Calculated properties

DFT-r2SCAN gives YPd2F8 (C2/m) a magnetic moment of 0.00 μB per atom.
DFT-r2SCAN predicts that GaAgLa2 (No. 225) has a minimum La–Ag interatomic distance of 3.30 Å and a minimum La–Ga interatomic distance of 3.30 Å.
DFT-r2SCAN gives Y3MgPd4 (P4/mmm) a Mg-site V_zz of 0.21 ×10²¹ V/m², an EFG asymmetry parameter η at the Mg site of 0.00, a Mg quadrupolar coupling magnitude of 1.01 MHz, a highest NQR transition frequency for Mg of 0.303 MHz, a Pd-site V_zz of 3.78 ×10²¹ V/m² and an EFG asymmetry parameter η at the Pd site of 0.98.
DFT-r2SCAN predicts that AgCu4Yb (No. 216) has a number of 4d electrons per silver atom in filled states of 9.8 and a barycentre of the filled part of the Ag 4d band referenced to the Fermi energy of -5.13 eV.
DFT-r2SCAN gives the Mössbauer signal from 121Sb nuclei in Cd2Na3SbS6 (No. 12) a Sb IS vs. InSb of 2.85 mm/s, a nuclear quadrupole coupling constant of antimony of 0.75 mm/s, a Sb-site V_zz of -1.70 ×10²¹ V/m² and an EFG asymmetry parameter η at the Sb site of 0.61.
DFT-r2SCAN gives MgCeTeO6 (No. 163) a ΔH_f of -2.41 eV per atom.
DFT-r2SCAN gives AlIrCoNb (No. 216) an optical reflectivity R at 450 nm of 55 %, an optical reflectivity R at 550 nm of 49 %, an optical reflectivity R at 633 nm of 54 % and an optical reflectivity R at 650 nm of 55 %.
DFT-r2SCAN gives Mo3V (No. 225) a ΔH_f of -0.10 eV per atom.
DFT-HSE06 predicts that Ca7NbSi4O17F (Pc) has a calculated electronic band gap of 5.59 eV.
DFT-r2SCAN gives LiAcP4O12 (C2/c) a volume of 13.6 Å³/atom.
DFT-r2SCAN gives MnPtZn4 (Cmmm) a plasma energy of 4.76 eV, a root-mean-square Fermi velocity of 6.63 ×10⁵ m/s, a ρ_0 × λ of 15.4 ×10⁻¹⁶ Ω m², a minimum plasma frequency of 4.47 eV, a largest intraband plasma frequency of 5.16 eV and an electrical resistivity times electron mean free path (ρ·λ) for transport along the best axis of 12.9 ×10⁻¹⁶ Ω m².
DFT-r2SCAN predicts that AuPd2RhSc4 (No. 166) has a maximum ρλ over the transport axes of 10.6 ×10⁻¹⁶ Ω m².
DFT-r2SCAN predicts that Mo2VSi (No. 40) has a real part ε_1 of the complex permittivity for 633 nm light of 6.0 and an imaginary part of the dielectric constant at a wavelength of 633 nm of 38.
DFT-r2SCAN predicts that Al11CrCa (No. 12) has a distance between nearest aluminum atoms of 2.61 Å, a minimum Cr–Al interatomic distance of 2.61 Å and a minimum Ca–Al interatomic distance of 3.26 Å.
DFT-r2SCAN predicts that Nb2Mn3Fe (P63/mmc) (remark: metallic, and in good metals electrons carry most of the heat) has a Pugh ratio (K/G) of 1.45, a longitudinal elastic wave velocity (v_l) of 5.75 km/s, a transverse acoustic velocity of 3.45 km/s, an average sound speed v_avg of 3.81 km/s, a θ_Debye of 472 K and a κ_L,min of 1.2 W m⁻¹ K⁻¹.
DFT-r2SCAN gives Fe2YSiP (No. 107) a minimum Fe–P interatomic distance of 2.28 Å, a minimum Fe–Si interatomic distance of 2.31 Å and a minimum Y–P interatomic distance of 3.00 Å.
DFT-r2SCAN gives Al2Ga2Ca (No. 129) an optical reflectivity R at 450 nm of 64 %, an optical reflectivity R at 550 nm of 58 %, an optical reflectivity R at 633 nm of 56 % and an optical reflectivity R at 650 nm of 55 %.
DFT-r2SCAN predicts that ZnAgLaSr (No. 99) has an unscreened Drude ħω_p of 3.36 eV, a smallest principal value of unscreened ħω_p of 2.03 eV, a lowest plasmon excitation energy of 10.78 eV, a Q_LSP (−ε′/ε″) at 633 nm of 0.69, an absorptance averaged over the solar spectrum in the opaque limit of 38 % and a luminous transmittance of a 10 nm thick film of 39 %.
DFT-r2SCAN predicts that TaPd4Pt4 (I4/mmm) has a CIELAB lightness L* of 82, a colour parameter a* of 2, a b* (CIELAB color) of -2 and a CIE 1976 a,b chroma of 3.
r2SCAN + SOC predicts that CuPt3Mn2 (No. 47) has a magneto-crystalline anisotropy energy density K_MCA of 3.71 MJ/m³ and a magnetocrystalline anisotropy energy of 0.99 meV per magnetic atom.
DFT-r2SCAN gives GaN (gallium mononitride) (No. 136) a Pugh ratio (K/G) of 1.96, a longitudinal elastic wave velocity (v_l) of 7.28 km/s, a transverse acoustic velocity of 4.01 km/s, an average sound speed v_avg of 4.47 km/s, a θ_Debye of 583 K and a κ_L,min of 1.6 W m⁻¹ K⁻¹. Experimentally, GaN (P63mc) has a longitudinal speed of sound of 7.8 km/s (from the single-crystal elastic constants), a transverse speed of sound of 4.444 km/s (single crystal, average of measured single-crystal elastic constants), a mean speed of sound of 4.939 km/s (single crystal, average of measured single-crystal elastic constants) and a Debye temperature of 600 K (298 K).
DFT-r2SCAN predicts that Mn5V4Ta (No. 123) has an elastic shear modulus of 75.5 GPa, a modulus of elasticity in tension of 183 GPa, a ν of 0.21, a crystal density of 8.03 g/cc, a bulk modulus B of 105 GPa and an elastic anisotropy index Aᵁ of 0.35.
DFT-r2SCAN gives Al5Fe6Mo (No. 65) a plasma energy of 2.25 eV, a root-mean-square Fermi velocity of 2.14 ×10⁵ m/s, a ρ_0 × λ of 22.5 ×10⁻¹⁶ Ω m², a minimum plasma frequency of 1.60 eV, a largest intraband plasma frequency of 2.53 eV and an electrical resistivity times electron mean free path (ρ·λ) for transport along the best axis of 17.8 ×10⁻¹⁶ Ω m².
DFT-r2SCAN predicts that AgTaF6 (silver hexafluorotantalate) (No. 12) has a minimum Ta–F interatomic distance of 1.91 Å and a minimum Ag–F interatomic distance of 2.43 Å.